According to r²SCAN, La4Y4Sn3GeO2 [Amm2, orthorhombic] has an avg. distance from Ge to its 9 NNs of 3.259 Å.
At the PBEsol level, a (001)-oriented film of Ba3Sr (thickness ≈ 14 Å, indexed as {110} in the underlying cubic cell) shows a DOS near E_F (about ±0.2 eV) of 1.329 states/eV per atom.
According to rVV10, a neutral Nb-on-Te antisite (site 2 of 4) in NbW3Se4Te4 [Pm] (24-atom cell) has a DOS near E_F (about ±0.4 eV) of 0.458 states/eV per atom.
At the r2SCAN+D3(BJ)-ATM level, As substituting for Se (site 2 of 3) in Cd5ZnSe5Te [P3, trigonal] (1 in every 15 substituted) (remark: doubtful: the moment doesn't fit the electron count, so bands are partly filled on this k-mesh) shows a total spin moment m_s of the cell of 0.750 μ_B and a maximum atom-resolved spin moment of 0.180 μ_B.
At the optB86b-vdW level, a neutral Hf-on-Zr antisite in HfZrNi4 [F-43m] (24-atom cell, from the pure elements) (remark: doubtful: it includes the strain energy of another functional's geometry) shows a defect formation energy of -0.2 eV.
At the r2SCAN+D3(BJ) level, Y3PSe2 [P-3m1, trigonal] shows a formation energy from the elements of -2.1 eV atom⁻¹.
When Sr2SnO4 (Cmce) is measured, the optical gap is 4.6 eV (roughly, at an unstated temperature, by optical absorption). According to LDA, Sr2SnO4 [P42/ncm, tetragonal] has a theoretical widest band gap in the vicinity of the Fermi level of 2.880 eV and a theoretical HOMO-LUMO gap of 2.880 eV.
At the PBEsol level, Ru2CoNi2Al5 [P4/mmm, tetragonal] shows a Debye characteristic temperature from elastic data of 560.3 K.
At the MACE-MPA-0 (machine-learned potential) level, Mn substituting for Nb (site 1 of 2) in Nb3Ni5Sb5 [C2, monoclinic] (1 in every 6 substituted) shows a substitution energy E_sub of 0.2 eV.
According to PBEsol, Ni17Si [Amm2, orthorhombic] (closely spaced impurity pair) has a minimum Si–Si separation of 2.679 Å.
According to PET-MAD-S 1.6 (machine-learned potential), wurtzite SiGe [P63mc, hexagonal] has a volume per atom of 21 Å³ per atom.
According to PBEsol, Cd substituting for Al (next to 6 Al, 4 Ni and 4 Ru) in RuRhNiAl3 [P4mm, tetragonal] (1 in every 12 substituted) has a substitution energy E_sub of 2.2 eV.